Computed values

formula & space group & case & method & result & expt. \\
\hline
Al$_{3}$PAs$_{2}$ & P3m1 & (11$\bar{2}$0) surface plane, thickness t = 5.9 Å & DFT-PBE & conduction band minimum below the vacuum level 5.2 eV & - \\
Na2PtH4 & I4/mmm & - & DFT-PBE & cell parameter a 5.270 angstrom; c lattice constant 6.726 angstrom; theoretical density 4.358 g/cm^3; average nearest-neighbor distance 1.902 angstrom; average distance between Na and its 8 nearest neighbours 2.518 angstrom & a = 5.274, c = 6.788 Å (powder diffraction) \\